At the HSE06 hybrid DFT level, monoclinic C24H34O6 [No. 5] shows a calculated bandgap of 4.82 eV. At the HSE06 hybrid DFT level, orthorhombic Ca3SbP [No. 51] shows a calculated bandgap of 0.11 eV. According to r2SCAN meta-GGA, tetragonal Sr2CaMg3Sn4 [No. 115] has a calculated bandgap of 0.00 eV. At the HSE06 hybrid DFT level, Mg2InAlF8 [C2/m] shows a calculated bandgap of 4.65 eV. According to HSE06 hybrid DFT, monoclinic CrCmOTe2 [No. 12] has a calculated bandgap of 0.00 eV. According to HSE06 hybrid DFT, trigonal NaAgCdS2 [No. 156] has a calculated bandgap of 0.94 eV. According to r2SCAN meta-GGA, monoclinic ZrTi2Ga [No. 10] has a calculated bandgap of 0.00 eV. According to r2SCAN meta-GGA, tetragonal WNi15Al4 [No. 123] has a calculated bandgap of 0.00 eV. At the HSE06 hybrid DFT level, rhombohedral AgBiSe2 [R-3m] shows a calculated bandgap of 0.73 eV. In the lab, AgBiSe2 (P-3m1) shows a band gap of 0.6 eV (at an unstated temperature). According to HSE06 hybrid DFT, orthorhombic K3Lu(BO3)2 [No. 58] has a calculated bandgap of 4.90 eV. At the HSE06 hybrid DFT level, tetragonal NH4InCl4 [No. 88] shows a calculated bandgap of 5.11 eV. At the HSE06 hybrid DFT level, ErPO4 [I41/amd] (remark: 4f levels left out) shows a calculated bandgap of 8.09 eV. At the HSE06 hybrid DFT level, triclinic CuGaI3Br [No. 1] shows a calculated bandgap of 2.99 eV. According to r2SCAN+U, orthorhombic Pr2Cu2O5 [No. 55] (remark: 4f levels left out) has a calculated bandgap of 1.63 eV. According to r2SCAN meta-GGA, hexagonal ZrNiCuAl [No. 186] has a calculated bandgap of 0.00 eV. According to HSE06 hybrid DFT, MgZrSb2 [P-3m1] has a calculated bandgap of 0.00 eV. According to HSE06 hybrid DFT, FeV2O6 [P21/c] has a calculated bandgap of 2.24 eV. According to r2SCAN meta-GGA, PtAg5 [P-62m] has a calculated bandgap of 0.00 eV. According to HSE06 hybrid DFT, monoclinic Ag2PdPt3S8 [No. 10] has a calculated bandgap of 0.76 eV. According to HSE06 hybrid DFT, monoclinic Ca6SeS5 [No. 12] has a calculated bandgap of 3.31 eV. At the r2SCAN meta-GGA level, monoclinic La2C2Bi [No. 15] shows a calculated bandgap of 0.00 eV. According to HSE06 hybrid DFT, rhombohedral MgMnSc2O6 [No. 148] has a calculated bandgap of 3.99 eV. At the GW (G0W0@r2SCAN) level, B1 yttrium(III) nitride shows a calculated bandgap of 1.12 eV. In the lab, it shows a band gap of 1.5 eV. At the HSE06 hybrid DFT level, Pd2BiAs [R-3m] shows a calculated bandgap of 0.00 eV.